First-principles data

With PBE, we obtain for ScSi₂TaO₈ (I4̄m2) (-2% axial strain in the [001] direction) an a of 6.597 Å, a lattice parameter c of 5.852 Å, a density ρ of 5.347 g/cm³, a mean nearest-neighbor separation of 1.716 Å, a minimum first-shell distance around Si of 1.638 Å and a d_max from Si to its first coordination shell of 1.640 Å.
With PBEsol, we obtain for ordered Ba₀.₅Ca₀.₅WO₄ (I4̄) (-1% (001) biaxial strain) an a of 5.391 Å, a lattice parameter c of 12.03 Å, a density ρ of 6.394 g/cm³, a mean nearest-neighbor separation of 1.918 Å, a minimum first-shell distance around W of 1.783 Å and a d_max from W to its first coordination shell of 1.787 Å.
Calculations on ordered Sc₀.₂₅In₀.₅Ga₀.₂₅N (P3m1) (-2.4% (0001) biaxial strain) with PBE yield an a of 3.393 Å, a lattice parameter c of 11.40 Å, a density ρ of 5.851 g/cm³, a mean nearest-neighbor separation of 2.058 Å, a minimum first-shell distance around N of 1.948 Å and a d_max from N to its first coordination shell of 2.201 Å.
Calculations on ordered Mg₀.₄Zn₀.₆O (Cm) (-0.5% (001) biaxial strain) with r²SCAN yield an a of 10.62 Å, a unit cell dimension b of 3.216 Å, a lattice parameter c of 7.897 Å, a density ρ of 4.574 g/cm³, a mean nearest-neighbor separation of 1.964 Å and a minimum first-shell distance around Mg of 1.955 Å.
With r²SCAN, we obtain for a sheet of SnGeS2Se2 (-2% uniaxial strain along a shortest lattice vector) an a of 3.562 Å, a unit cell dimension b of 6.329 Å, a mean nearest-neighbor separation of 2.514 Å, a thickness d from the bottommost to the topmost atom of 3.190 Å, a minimum first-shell distance around Ge of 2.458 Å and a d_max from Ge to its first coordination shell of 2.567 Å.
With PBEsol, we obtain for ordered Mg₀.₅Hg₀.₅Te₅ (C2/m) (at 1 gigapascals) an a of 10.79 Å, a unit cell dimension b of 7.889 Å, a lattice parameter c of 8.877 Å, a density ρ of 6.827 g/cm³, a mean nearest-neighbor separation of 2.824 Å and a minimum first-shell distance around Mg of 2.940 Å.
With PBEsol, we obtain for ordered Hf₀.₅Ti₀.₅O₂ (Pc) (-0.8% (001) biaxial strain) an a of 4.893 Å, a unit cell dimension b of 4.906 Å, a lattice parameter c of 5.349 Å, a density ρ of 7.553 g/cm³, a mean nearest-neighbor separation of 1.902 Å and a minimum first-shell distance around Hf of 2.038 Å. When unstrained Hf0.5Ti0.5O2 (Pbcn) is measured, the density is 7.21 g/cm³.
With r²SCAN, we obtain for kesterite-type ZnCu₂GeTe₄ an a of 6.023 Å, a lattice parameter c of 11.99 Å, a density ρ of 5.921 g/cm³, a mean nearest-neighbor separation of 2.580 Å, a minimum first-shell distance around Zn of 2.637 Å and a d_max from Zn to its first coordination shell of 2.637 Å. In the lab, ZnCu2GeTe4 (stannite, I-42m) shows a density of 6.067 g/cm³ (300 K, X-ray).
Calculations on TiAl₂BaO₆ (R32) with r²SCAN yield an a of 5.286 Å, a lattice parameter c of 13.37 Å, a density ρ of 5.161 g/cm³ and a mean nearest-neighbor separation of 1.919 Å.
Calculations on Cu (Fm-3m) (at 3 GPa) with PBEsol yield an a of 3.546 Å, a density ρ of 9.469 g/cm³, a mean nearest-neighbor separation of 2.507 Å, a minimum first-shell distance around Cu of 2.507 Å, a d_max from Cu to its first coordination shell of 2.507 Å and a relative volume change of -1.707 %. Measurements on Cu (Fm-3m) at ambient pressure find a density of 8.92 g/cm³ (annealed). Measurements on Cu (fcc, Fm-3m) at ambient pressure find a = 3.62 Å.
Calculations on Cs₂Se₃ (Cmc2₁) with r²SCAN yield an a of 8.050 Å, a unit cell dimension b of 11.64 Å, a lattice parameter c of 8.361 Å, a density ρ of 4.263 g/cm³ and a mean nearest-neighbor separation of 2.868 Å. In the lab, it shows a = 8.015, b = 11.406, c = 8.282 Å (diffraction, on the paper's own axes).
Calculations on BiFeSrBaSe₆ (F4̄3m) (at 1.5 gigapascals) with PBE yield an a of 10.35 Å, a density ρ of 5.778 g/cm³, a mean nearest-neighbor separation of 2.695 Å, a minimum first-shell distance around Bi of 2.765 Å, a d_max from Bi to its first coordination shell of 2.765 Å and a relative volume change of -3.310 %.
Calculations on Mo₂BaAs₂ (I4/mmm) with PBE yield an a of 3.928 Å, a lattice parameter c of 14.54 Å, a density ρ of 7.094 g/cm³ and a mean nearest-neighbor separation of 2.757 Å.
With PBEsol, we obtain for Al₂CoMn (P4/mmm) (-2.4% (110) biaxial strain) an a of 4.077 Å, a lattice parameter c of 2.767 Å, a density ρ of 6.069 g/cm³, a mean nearest-neighbor separation of 2.463 Å, a minimum first-shell distance around Al of 2.463 Å and a d_max from Al to its first coordination shell of 2.463 Å.
With PBE, we obtain for Sn₂Fe₃V₃ (P6̄m2) (+4.5% axial strain in the [0001] direction) an a of 5.494 Å, a lattice parameter c of 4.604 Å, a density ρ of 7.695 g/cm³, a mean nearest-neighbor separation of 2.546 Å, a minimum first-shell distance around Fe of 2.460 Å and a d_max from Fe to its first coordination shell of 3.034 Å.
With PBE+U, we obtain for GaGdSb₂ (P6/mmm) an a of 13.16 Å and a lattice parameter c of 4.210 Å.